Computed values

In the lab, unstrained Ti3C2Ge (312 MAX phase, P63/mmc) shows a density of 5.6 g/cm³. In the lab, unstrained Ti3C2Ge (P63/mmc) shows a = 3.084, c = 17.8 Å (powder, energy-dispersive XRD). Within PBEsol, Ti3C2Ge [P63/mmc] (+1.5% biaxial strain in the (0001) plane) is found to have a cell parameter a of 3.109 Å, a unit-cell parameter c of 17.57 Å, a density of 5.423 g/cc, a mean distance to the closest neighbouring atom of 2.214 Å, a shortest center-to-vertex distance in the C coordination polyhedron of 2.088 Å and a maximum first-shell C–neighbour separation r_max of 2.194 Å.
Within PBE+D3(BJ), LiGaCl4 [C2/m] (-1.5% uniaxial strain along [010]) is found to have a cell parameter a of 11.88 Å, a b lattice parameter of 3.502 Å, a unit-cell parameter c of 6.138 Å, a density of 2.894 g/cc, a mean distance to the closest neighbouring atom of 2.381 Å and a shortest center-to-vertex distance in the Ga coordination polyhedron of 2.299 Å.
Experimentally, GeTe (R3m) at ambient pressure has a = 4.162, c = 10.672 Å (polycrystal, 295 K, XRD) and a density of 6.14 g/cm³. Within PBE, rhombohedral GeTe (under 1 GPa) is found to have a cell parameter a of 4.195 Å, a unit-cell parameter c of 10.68 Å, a density of 6.128 g/cc, a mean distance to the closest neighbouring atom of 2.841 Å, a shortest center-to-vertex distance in the Ge coordination polyhedron of 2.841 Å and a maximum first-shell Ge–neighbour separation r_max of 2.841 Å.
InGa2BN4 [P3m1] (at 4 GPa) was studied in r2SCAN, where its cell parameter a equals 3.112 Å, its unit-cell parameter c equals 10.32 Å, its density equals 6.165 g/cc, its mean distance to the closest neighbouring atom equals 1.812 Å, its shortest center-to-vertex distance in the In coordination polyhedron equals 2.046 Å and its maximum first-shell In–neighbour separation r_max equals 2.115 Å.